Simulation summary

Q: What does SevenNet-0 (machine-learned potential) give for Tl2AlF6 (C2/m) (remark: doubtful: it relaxed to a cell whose proportions differ from the given one's by over 8%; without LO-TO splitting)?
A: The maximum zone-center phonon frequency (no LO-TO splitting) is 500 cm-1.

Task: estimate the r2SCAN meta-GGA result for tetragonal IrCu4Al5 (P4/mmm, no. 123).
Answer: bulk modulus 145 GPa

Task: estimate the PET-OMAD-S (machine-learned potential) result for rock-salt SrO ((110) plane strained biaxially by +3%).
Answer: cell volume per atom 17.5 Å^3/atom
As measured, unstrained SrO (Fm-3m) has a volume of 17.18 Å³/atom (diffraction).

Q: What does EAM (force field) give for hexagonal Pd5Cu (P-6m2, no. 187)?
A: The bulk modulus is 180 GPa.

Q: What does MACE-MPA-0 (machine-learned potential) give for Ni2Cu4Al7Sn (Pm)?
A: The cell volume per atom is 14.6 Å^3/atom.

Q: What does DFT (PBEsol) give for Li3GaTe4 (I-42m) (remark: doubtful: two programs disagree under PBEsol)?
A: The cell volume per atom is 27.9 Å^3/atom.

Task: estimate the MACE-MPA-0 (machine-learned potential) result for Ni2PdSn2 (P3m1) (+1.5% biaxial strain in the (0001) plane).
Answer: E(ε) − E(0) 6.110 meV per atom and mean in-plane stress σ_∥ (positive = tensile) 3.771 GPa

Task: estimate the r2SCAN meta-GGA result for Lu2WMo (P4mm) (-2% biaxial strain in the (100) plane).
Answer: average DOS within approximately ±0.2 eV of the Fermi level 0.718 states/eV per atom, average Fermi velocity 3.707 10⁵ m/s, E(ε) − E(0) 12.26 meV per atom and mean in-plane stress σ_∥ (positive = tensile) -4.401 GPa

Task: estimate the AM05 result for Na6CdSn2 (C2/m) (-2% biaxial strain in the (100) plane).
Answer: cell volume per atom 28.1 Å^3/atom

Q: What does DFT (PBEsol) give for orthorhombic Ca2CoCuO4 (Immm, no. 71) (Immm ordered phase, 50% dissimilar pairs)?
A: The cell volume per atom is 11.9 Å^3/atom.

Task: estimate the rVV10 result for orthorhombic C18Br6 (Fdd2, no. 43) (at 4.5 GPa).
Answer: cell volume per atom 16.0 Å^3/atom
Experiment gives C18Br6 (Fdd2) at ambient pressure a volume of 19.28 Å³/atom (150 K, diffraction).

Task: estimate the DFT (PBEsol) result for tetragonal RuNiAl2 (P4/mmm, no. 123) (remark: without LO-TO splitting).
Answer: maximum zone-center phonon frequency (no LO-TO splitting) 386 cm-1

Q: What does DFT (PBEsol) give for tetragonal Au5Zn3 (P4/mmm, no. 123) (at 5 GPa)?
A: The calculated bandgap is 0.00 eV.

Task: estimate the r2SCAN meta-GGA result for cubic SiC2N4 (Pn-3m, no. 224) ((111) plane strained biaxially by +2.4%).
Answer: calculated bandgap 4.67 eV

Task: estimate the r2SCAN meta-GGA result for tetragonal Mg2HgZnS4 (I-42m, no. 121) (+0.75% [100]/[001] shear strain).
Answer: harmonic mean of the directional hole effective masses 0.498 m_e, E(ε) − E(0) 0.128 meV per atom and shear stress σ_s 0.242 GPa

Task: estimate the DFT (PBEsol) result for ZnSiO3 ilmenite ((10-10) biaxial strain, ε_∥ = +2%, ε_⊥ = 0).
Answer: E(ε) − E(0) 9.239 meV per atom and mean in-plane stress σ_∥ (positive = tensile) 8.222 GPa

Q: What does MACE-MPA-0 (machine-learned potential) give for monoclinic Fe2As2O7 (P2_1/c, no. 14) (remark: doubtful: it relaxed to a cell whose proportions differ from the given one's by over 8%)?
A: The VRH shear modulus G is 30.20 GPa, the Hill-averaged Young's modulus is 79.36 GPa, the polycrystalline Poisson's ratio ν (Hill average) is 0.314, the longitudinal sound speed in the polycrystalline material is 5.071 km s⁻¹, the transverse wave speed c_T in a polycrystalline solid is 2.641 km s⁻¹ and the Debye temperature from elastic constants is 373.9 K.

Q: What does PET-MAD-S 1.6 (machine-learned potential) give for orthorhombic La4AsPTe2 (Pmm2, no. 25) ((001) plane strained biaxially by -3%)?
A: The E(ε) − E(0) is 19.67 meV per atom and the mean in-plane stress σ_∥ (positive = tensile) is -3.565 GPa.

Task: estimate the PET-OMAD-S (machine-learned potential) result for MoCr4Al (F-43m) (-0.75% uniaxial strain along [110]).
Answer: E(ε) − E(0) 0.569 meV per atom and σ (uniaxial, tension positive) -1.892 GPa

Q: What does r2SCAN meta-GGA give for tetragonal Pb2FeMoO6 (I4/m, no. 87)?
A: The cell volume per atom is 12.5 Å^3/atom.

Task: estimate the DFT (PBEsol) result for trigonal TiTaNb (P3m1, no. 156).
Answer: unit-cell edge length a 4.591 angstrom, lattice constant c 2.826 angstrom, D_calc 10.36 g cm⁻³ and average distance from each atom to its closest neighbor 2.780 angstrom

Q: What does MACE-MPA-0 (machine-learned potential) give for Hf2ZrMoO8 (P-42m)?
A: The lowest zone-centre optic mode frequency (negative when imaginary) is 32.06 cm-1.

Q: What does r²SCAN+rVV10 give for BaSn3O4 (P-62c)?
A: The m_e* is 0.53 m_e.

Q: What does BEEF-vdW give for tetragonal SrBi4O6Br2 (I4/mmm, no. 139)?
A: The calculated bandgap is 0.00 eV.